We ran PBEsol+DMFT on Ca2Ti2As2OCl2 (space group #139) (under biaxial strain of -1.5% in the (001) plane) and found that its largest lasting moment of a d shell in the paramagnet is 0.291 μB, its largest instantaneous moment of a d shell is 1.490 μB and its mass enhancement of the quasiparticles is 1.394. When CBr2Se4 (space group Pna21) is calculated with HSE06+D3, the longest distance from C to its first shell of neighbours is 1.849 Å. Experimentally, unstrained NaCuSe (P4/nmm) has a volume of 19.11 Å³/atom (diffraction). We ran r2SCAN on NaCuSe (sodium copper selenide) (space group #67) (under biaxial strain of -2% in the (001) plane) (remark: doubtful: it relaxed to a cell whose proportions differ from the given one's by over 8%) and found that its volume is 24.6 Å³ per atom. We ran LDA on Rb2ZnSnTe4 (rubidium zinc tin telluride) (space group #121) (uniaxial strain ε = -1.5% along [001]) and found that its hole mass (harmonic mean over directions) is 0.674 m_e. We ran r2SCAN on ScPt3Ge (space group P4mm) (on the lattice of YPt3Ge) (remark: doubtful) and found that its shear modulus (Hill average) is 35.47 GPa, its Poisson's ratio (Hill average) is 0.368, its longitudinal speed of sound in a polycrystal is 3.679 km/s, its transverse speed of sound in a polycrystal is 1.683 km/s and its elastic Debye temperature is 213.0 K. When the Co-Pd compound CoPd3 (space group #194) is calculated with PBEsol, the bulk modulus is 204 GPa. When KLi3H4Se4 (space group P2) is calculated with PBEsol, the hole mass (harmonic mean over directions) is 0.987 m_e. We ran BLYP on the Ru-Co-Ni compound RuCo2Ni (space group #8) (applied [100]–[010] shear of +2.25%) and found that its density of states within about 0.2 eV of the Fermi level is 1.445 states/eV per atom, its mean Fermi velocity is 2.492 10⁵ m/s, its spin polarisation near the Fermi level is -7.51 % and its largest spin moment on one atom is 1.278 μB. We ran r²SCAN+D3(BJ) on C5H8N4O4 (space group #9) (at a pressure of 6 GPa) and found that its hole mass (harmonic mean over directions) is 2.323 m_e. When Ag3Ga2AlSeS5 (space group #1) is calculated with r2SCAN, the lattice constant a is 5.786 Å, the lattice constant b is 5.788 Å, the lattice constant c is 16.20 Å, the density is 4.608 g/cm³ and the mean distance to the nearest neighbour is 2.351 Å. When C10H6Cl2N2S2 (space group #2) (at a pressure of 1 GPa) is calculated with HSE06+D3, the longest distance from N to its first shell of neighbours is 1.374 Å and the change in volume is -7.571 %. When NaTlAs (sodium thallium arsenide) (space group #12) is calculated with LDA (remark: doubtful: it includes the strain energy of another functional's geometry), the energy of formation is -0.18 eV per atom. When Hf3ZrS7Se (space group #156) is calculated with HSE06+D3(BJ), the calculated band gap is 1.21 eV. When the Nb-Rh compound NbRh (space group #51) is calculated with PBEsol+SOC, the density of states within about 0.2 eV of the Fermi level is 1.017 states/eV per atom. We ran rVV10 on TiCrN (space group P4/nmm) and found that its energy of formation is -1.15 eV per atom. We ran LDA (VWN) on SrCdO2 (space group P4/mmm) and found that its density of states within about 0.2 eV of the Fermi level is 0.089 states/eV per atom. When ScBiIn2O6 (space group P-6m2) is calculated with SevenNet-l3i5 (machine-learned potential), the elastic constant C44 is 56.45 GPa, the Poisson's ratio (Hill average) is 0.356, the longitudinal speed of sound in a polycrystal is 5.420 km/s, the transverse speed of sound in a polycrystal is 2.561 km/s and the elastic Debye temperature is 351.9 K. When C8H8BrNSe2 (space group P21) is calculated with rVV10, the calculated band gap is 1.25 eV. We ran HSE06 on Cd2Mn2SSe3 (space group #1) (uniaxial strain ε = -1.2% along [001]) and found that its hole mass (harmonic mean over directions) is 0.612 m_e and its largest spin moment on one atom is 4.485 μB. In experiments on YSb (Fm-3m), the formation enthalpy is -249.3 kJ/mol (powder, high-temperature direct synthesis calorimetry). We ran r2SCAN on CsCl-type YSb (space group Pm-3m) and found that its energy of formation is -0.95 eV per atom. When the Zn-Sc-Zr compound ZnSc2Zr (space group #123) is calculated with SevenNet-l3i5 (machine-learned potential), the elastic constant C44 is 27.99 GPa, the Poisson's ratio (Hill average) is 0.339, the longitudinal speed of sound in a polycrystal is 4.471 km/s, the transverse speed of sound in a polycrystal is 2.208 km/s and the elastic Debye temperature is 264.3 K. We ran PET-OMat-S (machine-learned potential) on SrPb4Se4S (space group #71) and found that its volume is 29.7 Å³ per atom. We ran LDA on Cs2ZnSi (cesium zinc silicide) (space group #63) and found that its hole mass (harmonic mean over directions) is 0.701 m_e. When Al2ClBr5 (space group #6) is calculated with HSE06+D3, the density is 2.716 g/cm³, the mean distance to the nearest neighbour is 2.187 Å, the lattice constant a is 6.955 Å, the lattice constant b is 7.099 Å, the lattice constant c is 6.970 Å and the β of the conventional cell is 119.7 °.